First-principles data

Within r2SCAN+rVV10, a (100)-oriented CoMo₂B₂ surface (space group Immm) (film 7.9 angstroms in thickness) (remark: doubtful: the cells may differ in a second way, such as a distortion that only some of them made, so their differences needn't come from the stated change) is found to have a work function of 4.65 eV.
Co₃BSn (space group Pm-3m) was studied in WC, where its mean density of states in a window of roughly ±0.4 eV centred on EF equals 0.814 states/eV per atom.
A Te_Br center (site 1 of 2) in Pb₂TlKBr₆ (space group R3) (substitution level 1/18) was studied in HSE12s, where its calculated width of the largest electronic gap close to EF equals 1.825 eV, its calculated electronic gap between occupied and empty levels equals 0.919 eV, its net magnetic moment of the simulation cell (spin only) equals 1 μB and its maximum spin magnetic moment on a single atom equals 0.542 μB.
iridium monoboride (space group P-6m2) was studied in HSE06 hybrid DFT, where its mean density of states in a window of roughly ±0.2 eV centred on EF equals 0.286 states/eV per atom and its average electron speed at the Fermi level equals 5.609 10⁵ m/s.
Within PET-MAD-S 1.6 (machine-learned potential), NbHf₄C₂N₃ (space group Cm) is found to have an average volume per atom of 11.8 A^3/atom.
Within r2SCAN+D3(BJ)-ATM, a 2D sheet of VMo₃Se₇Te (space group Cm) (1L) is found to have a mean density of states in a window of roughly ±0.2 eV centred on EF of 0.487 states/eV per atom.
Within DFT (PBEsol), a Ga_Si center (next to 8 Nb and 2 Si) in Nb₄TaSi₃ (space group C2/c) (substitution level 1/12) is found to have a substitution energy E_sub of 0.93 eV.
Sn substituting for Re in ReSTe (space group F-43m) (1 in 16) was studied in r2SCAN meta-GGA (remark: doubtful: the moment doesn't fit the electron count, so bands are partly filled on this k-mesh), where its net magnetic moment of the simulation cell (spin only) equals 1.75 μB and its maximum spin magnetic moment on a single atom equals 0.442 μB.
Ni₁₅PtCo₄ (space group P4/mmm) was studied in DFT (PBEsol), where its second-order elastic constant C13 equals 188.2 GPa, its second-order elastic constant C33 equals 317.9 GPa, its second-order elastic constant C44 equals 150.1 GPa, its maximum spin magnetic moment on a single atom equals 1.766 μB and its Poisson's ratio (Voigt–Reuss–Hill average) equals 0.297.
Within EAM (force field), AgCu₂Ni₄Co₅ (space group Cm) is found to have a Debye temperature (elastic) of 360.3 K.
A Ge_Ga center in Al₃GaP₂As₂ (space group Cmm2) (substitution level 1/4) was studied in r2SCAN+D3(BJ)-ATM, where its substitution energy E_sub equals 1.84 eV.
a (11-20)-oriented Zn₂Zr₃Sc₂ surface (space group R3m) (film 11.9 angstroms in thickness) was studied in HSE03, where its calculated band gap equals 0.00 eV.
A Ti_Zr center (8-fold site) in Zr₃GeO₈ (space group I-42m) (substitution level 1/12) was studied in PET-OMat-S (machine-learned potential), where its substitution energy E_sub equals 2.39 eV.
Within PET-OMat-S (machine-learned potential), nickel aluminate (space group Fd-3m) is found to have a B0 of 186 GPa.
Within optB86b-vdW, the (100) surface of CoAlGe (space group P4/nmm) (5.8 Å film) (remark: doubtful: it includes the strain energy of another functional's geometry) is found to have a surface energy σ of 1.62 J/m^2.
Within HSE06 hybrid DFT, a (11-20)-oriented Ga₂CuInO₄ surface (space group P-6m2) (film 6.0 angstroms in thickness) (remark: doubtful: the cells may differ in a second way, such as a distortion that only some of them made, so their differences needn't come from the stated change) is found to have a conduction band minimum below the vacuum level of 4.78 eV.
Within r2SCAN meta-GGA, a Cr_Nb center in Pt₂Nb (space group Immm) (substitution level 1/9) is found to have a lattice parameter along the a axis of 2.811 Å, a lattice constant b of 3.942 Å, a c of 8.508 Å, an average bond length at the dopant site (12 nearest neighbors) of 2.798 Å and a ΔV/V (per-atom volumes) of -0.699 %.
a (10-11)-oriented PbCdO₃ surface (space group R-3) (film 9.3 angstroms in thickness) was studied in DFT-LDA (remark: doubtful: it includes the strain energy of another functional's geometry), where its surface energy σ equals 1.28 J/m^2.
Within r2SCAN meta-GGA, a (001)-oriented Y₂Ge₃ surface (space group Immm) (film 8.3 angstroms in thickness) is found to have a mean density of states in a window of roughly ±0.2 eV centred on EF of 0.565 states/eV per atom.
Within DFT (PBEsol), an As_S center in a sheet of VCu₂S₄ (substitution level 1/16) is found to have a mean density of states in a window of roughly ±0.4 eV centred on EF of 0.351 states/eV per atom.
Within HSE06 hybrid DFT, a Cr_Cu center (site 1 of 2) in monoclinic Cu₂SiS₃ (space group Cc) (dopant: Cr, 8.33%) is found to have a lattice parameter along the a axis of 6.371 Å, a lattice constant b of 11.29 Å, a c of 6.298 Å, an average bond length at the dopant site (4 nearest neighbors) of 2.437 Å and a ΔV/V (per-atom volumes) of 1.104 %.
A neutral v_Te center (next to 2 Cr, 1 In and 1 V) in VCr₃InTe₈ (space group R3m) (26-atom cell, chemical potentials of the pure elements) was studied in optB88-vdW (remark: doubtful: it includes the strain energy of another functional's geometry), where its energy of formation equals 1.31 eV.
Within r2SCAN+rVV10, a (110)-oriented CoV₁₀ surface (space group C2/m) (film 7.7 angstroms in thickness) is found to have a surface energy σ of 3.31 J/m^2.
Within DFT (PBEsol), a Ga_Si center (site 1 of 4) in Ge₅Si₄C (space group Imm2) (substitution level 1/20) is found to have a substitution energy E_sub of 0.05 eV.
A Ru_Fe center in Fe₂TiSr₃O₉ (space group P-3m1) (substitution level 1/6) was studied in r2SCAN meta-GGA, where its mean density of states in a window of roughly ±0.4 eV centred on EF equals 0.062 states/eV per atom, its net magnetic moment of the simulation cell (spin only) equals 24 μB and its maximum spin magnetic moment on a single atom equals 3.766 μB.
Within HSE06 hybrid DFT, a neutral Heᵢ center in PdCaAs₂ (space group P2₁/m) (32-atom cell, chemical potentials of the pure elements) (remark: doubtful: it includes the strain energy of another functional's geometry) is found to have an energy of formation of 1.21 eV.
A neutral V_F center (3-fold site) in LaBaF₅ (space group C2/c) (28-atom cell, chemical potentials of the pure elements) was studied in HSE06 hybrid DFT, where its energy of formation equals 6.57 eV.
An Ag_Pd center in Au₅Pd₂Mg (space group Pbam) (substitution level 1/8) was studied in MACE-MPA-0 (machine-learned potential), where its substitution energy E_sub equals 0.37 eV.
Measurements on Co0.75Mn0.25 (alloy, Fm-3m) find an ordered moment of 0.6 μB (for Co, average moment). Within HSEsol, Co₃Mn (space group I4/mmm) is found to have a mean density of states in a window of roughly ±0.2 eV centred on EF of 0.257 states/eV per atom, a spin polarisation of the electronic states near the Fermi level of -20.47 % and a maximum spin magnetic moment on a single atom of 3.718 μB.
Within SevenNet-l3i5 (machine-learned potential), a (010)-oriented BiIn₂Au₃ surface (space group Cmcm) (film 7.7 angstroms in thickness) is found to have a surface energy σ of 0.41 J/m^2.
Pb₄S₃Se (space group Pmmm) was studied in HSE06 hybrid DFT, where its calculated width of the largest electronic gap close to EF equals 0.908 eV and its calculated electronic gap between occupied and empty levels equals 0.908 eV.
Within PET-OMat-S (machine-learned potential), a neutral In vacancy in Sr2AuIn6 (space group P-3) (27-atom cell, from the pure elements) is found to have an energy of formation of 0.88 eV.